Calculated properties

Formula & Space group & System & Functional & Remark & Result & measured \\
\hline
ScPtZn & I4mm & - & TM & - & density of states within about 0.2 eV of the Fermi level 0.352 states/eV per atom; mean Fermi velocity 4.819 10⁵ m/s & - \\
lithium hexafluorophosphate & Fm-3m & - & r2SCAN & - & energy of formation -2.95 eV/atom & LiPF6 (R-3): formation enthalpy -2296 kJ/mol (298.15 K) \\
CaAg$_{2}$GeS$_{4}$ & I222 & +1.5% uniaxial strain along [100] & GW (G0W0@HSE06) & - & computed smallest direct gap 2.228 eV & - \\
SrAgSi$_{3}$ & I4mm & on the lattice of SrAgGe3 & r2SCAN & - & resistivity times mean free path, ρλ (along c) 69.23 10⁻¹⁶ Ω m² & - \\
Sc$_{2}$PO & R-3m & - & HSE06 & - & volume 14.6 Å³/atom & - \\
NaLiZrSe$_{3}$ & C2/m & +1.6% biaxial strain in the (001) plane, other dimensions held & r2SCAN & - & lowest optical phonon at the zone centre (negative if imaginary) 52.64 cm⁻¹ & - \\
Ge$_{9}$C & R3m & +1.6% uniaxial strain along [0001] & PET-OMAD-S (machine-learned potential) & - & volume 20.7 Å³/atom & - \\
cesium hexafluorostannate & P-3m1 & - & r2SCAN & doubtful: two programs disagree under PBEsol & mean distance from the Sn site to its 6 nearest neighbours 1.979 Å & - \\
Ge$_{3}$Si & P-4m2 & at 8 GPa & LAK & doubtful & mean electron mass 0.26 m_e & - \\
Cs$_{2}$KInBr$_{3}$Cl & Pm & - & r2SCAN & - & volume 41.0 Å³/atom & - \\
Y$_{3}$Zn$_{2}$Al & P4/mmm & - & HSE06 & - & energy of formation -0.44 eV/atom & - \\
YSc$_{2}$Al$_{3}$N$_{6}$ & P3m1 & - & r2SCAN & without LO-TO splitting & top optical phonon 745 cm-1 & - \\
chalcopyrite CuAlS2 & I-42d & +2% uniaxial strain along [001] & r2SCAN & - & static permittivity 8.0 & unstrained CuAlS2 (I-42d): static permittivity 7.78 (average over crystal directions) \\
Cd$_{3}$Hg$_{2}$S$_{2}$Te$_{3}$ & Imm2 & - & PBEsol & - & shear modulus (Hill average) 14.98 GPa; Young's modulus (Hill average) 40.60 GPa; Poisson's ratio (Hill average) 0.355; longitudinal speed of sound in a polycrystal 3.198 km/s; transverse speed of sound in a polycrystal 1.515 km/s; elastic Debye temperature 163.0 K & - \\
barium metasilicate & R-3m & -1.2% biaxial strain in the (11-20) plane & PBEsol & without LO-TO splitting & top optical phonon 814 cm-1 & - \\
CaHfNb$_{2}$B$_{8}$ & Immm & - & HSEsol & - & density of states within about 0.4 eV of the Fermi level 0.132 states/eV per atom & - \\